First-principles data

HSE06@PBE gives SnGe₂SiO₈ (space group Pmmn, No. 59) a computed electronic band gap of 3.72 eV.
Experiment gives unstrained MoP (P-6m2) a highest zone-centre phonon of 409 cm⁻¹ (single crystal, Raman at room temperature). optB88-vdW gives MoP (space group P-6m2) (-1.2% biaxial strain in the (0001) plane) (remark: without LO-TO splitting) an ω_max(Γ) of 398 cm^-1.
PET-OMAD-S+D3(BJ) (machine-learned potential) gives InSbSe₂Te (space group R3m, No. 160) (remark: without LO-TO splitting) an ω_max(Γ) of 197 cm^-1.
DFT-PBE predicts that a 2D sheet of CuTe (cupric telluride) (in-plane strain: +3%, biaxial) (remark: without LO-TO splitting) has an ω_max(Γ) of 177 cm^-1.
Measurements on MnNi3 (Pm-3m) find an ordered moment of 3.18 μB (Cu3Au type, ordered, for Mn, 298 K, neutron diffraction). LDA (VWN) gives Cu3Au-type MnNi₃ an average DOS within approximately ±0.2 eV of the Fermi level of 1.263 states/eV per atom, a spin polarisation of the electronic states near the Fermi level of 11.62 % and a maximum spin magnetic moment on a single atom of 3.007 μ_B.
EAM (force field) predicts that W₂CuAl₅ (space group P4/mmm, No. 123) (biaxial ε∥ = -0.8%, (110) plane) has an average volume per atom of 16.0 Å^3/atom.
DFT-r2SCAN predicts that Ti3Bi (space group P63/mmc) (remark: doubtful: differences from other cells or methods may come from unequal k-meshes, smearings or other settings; without LO-TO splitting) has an ω_max(Γ) of 254 cm^-1.
DFT-PBEsol predicts that Mo5Cr2 (space group Fmmm) (-1% biaxial strain in the (001) plane) has an average volume per atom of 14.1 Å^3/atom.
SevenNet-l3i5 (machine-learned potential) predicts that PdPt₂Ni₃Si₆ (space group P4mm, No. 99) has a single-crystal elastic constant C11 of 194.8 GPa, a single-crystal elastic constant C12 of 205.6 GPa, a single-crystal elastic constant C13 of 167.8 GPa, a single-crystal elastic constant C33 of 354.4 GPa and a single-crystal elastic constant C44 of 54.83 GPa.
DFT-PBEsol predicts that HfTiV₂O₈ (space group P2, No. 3) (at 4.5 gigapascals) has a computed electronic band gap of 0.00 eV.
DFT-PBEsol gives Na₆SbBi (space group P-6m2, No. 187) (uniaxially strained by +2% along [0001]) a frequency of the lowest Γ-point optical mode (negative values denote imaginary frequencies) of 39.65 cm^-1.
DFT-PBE predicts that Mg₅Zn₂O₇ (space group I4/mmm, No. 139) has a unit-cell parameter a of 3.025 Å, a lattice constant c of 29.89 Å, a density of 4.422 g/cm^3 and a mean nearest-neighbour distance of 2.125 Å.
DFT-PBE gives ScInGaN₃ (space group P3m1, No. 156) (uniaxially strained by +2.25% along [1-100]) a ΔE vs. the undeformed cell of 3.565 meV per atom and a tension-positive uniaxial stress of 3.712 GPa.
DFT-PBE gives Ca₂Cd₂SbAsI₂ (space group Fmm2, No. 42) a longest As–neighbour distance in the first coordination sphere of 2.863 Å.
PET-OMAD-S (machine-learned potential) gives GaBSb₂ (space group P-4m2, No. 115) (remark: without LO-TO splitting) an ω_max(Γ) of 514 cm^-1.
DFT-PBE predicts that CuCo₇O₈ (space group R-3m, No. 166) (keeping the LiCo₇O₈ lattice) has a mean nearest-neighbour distance of 2.037 Å and an avg. NN distance at the Cu site (6 neighbors) of 2.239 Å.